Calculated properties

| crystal | space group | system | theory | remark | result | measured |
|---|---|---|---|---|---|---|
| red zinc diphosphide | - | - | HSE06@PBE | - | calculated min. direct gap 2.292 eV | smallest direct gap = 2.46 eV (optical spectra) |
| rhombohedral Cd$_{6}$PAs$_{3}$ | R$\bar{3}$m, rhombohedral | - | SevenNet-0 (machine-learned potential) | - | C$_{44}$ 13.48 GPa | - |
| monoclinic Zn$_{3}$S$_{2}$Se | Cm, monoclinic | - | MACE-MPA-0 (machine-learned potential) | - | atomic volume 21.4 Å³/atom | - |
| RuNiSi4 | R-3m | on the lattice of RuIrSi4 | PW91 | - | D(E) averaged from about 0.2 eV below to about 0.2 eV above E$_{F}$ 0.452 states/eV per atom | - |
| tetragonal LiCu$_{2}$P$_{2}$ | I4/mmm, tetragonal | -1.2% uniaxial deformation along [001] | LDA | - | D(E) averaged from about 0.2 eV below to about 0.2 eV above E$_{F}$ 0.185 states/eV per atom; strain energy 1.221 meV per atom; uniaxial stress (+ tensile, − compressive) -2.351 GPa | - |
| InGa3Sb4 | P-4m2 | - | PBEsol | - | bulk modulus B 49 GPa | - |
| beta-sodium bisulphate | - | shear strain of +1.2% between the [100] and [010] directions | r2SCAN | - | strain energy 0.134 meV per atom; τ 0.302 GPa | - |
| SnGeSi2O8 | C2 | +1.5% biaxial strain in the (001) plane | HSE06@PBE | - | calculated min. direct gap 5.154 eV | - |
| ScGe2NbO8 | I-4 | +1% uniaxial strain along [001] | PBEsol | - | strain energy 0.639 meV per atom; uniaxial stress (+ tensile, − compressive) 2.370 GPa | - |
| rhombohedral In$_{5}$PAs$_{4}$ | R3m, rhombohedral | - | MACE-MPA-0 (machine-learned potential) | - | atomic volume 29.1 Å³/atom | - |
| monoclinic Ge$_{8}$SSe$_{7}$ | Cm, monoclinic | - | PBE | doubtful: it includes the strain energy of another functional's geometry | E$_{f}$ -0.23 eV/atom | - |
| hexagonal In$_{2}$MnFeO$_{6}$ | P$\bar{6}$m2, hexagonal | (0001) in-plane biaxial strain of +3% | PET-OMat-S (machine-learned potential) | - | atomic volume 12.6 Å³/atom | - |
| tetragonal MnFeNi$_{6}$ | P4/mmm, tetragonal | (001) in-plane biaxial strain of -0.5% | SCAN | - | D(E) averaged from about 0.2 eV below to about 0.2 eV above E$_{F}$ 0.438 states/eV per atom; spin polarization near the Fermi level -33.60 %; largest single-site spin moment (m$_{max}$) 3.607 Bohr magnetons | - |
| tetragonal Cu$_{2}$HgCl$_{4}$ | I$\bar{4}$2m, tetragonal | - | GFN1-xTB (tight binding) | doubtful: it relaxed to a cell whose proportions differ from the given one's by over 8%; without LO-TO splitting | maximum zone-center phonon frequency (no LO-TO splitting) 246 cm⁻¹ | - |
| trigonal Al$_{6}$P$_{2}$NAs$_{3}$ | P31m, trigonal | - | GFN1-xTB (tight binding) | - | atomic volume 19.6 Å³/atom | - |
| LuYO3 | P3m1 | - | PBE | - | elastic Debye temperature θ$_{D}$ 324.4 K | - |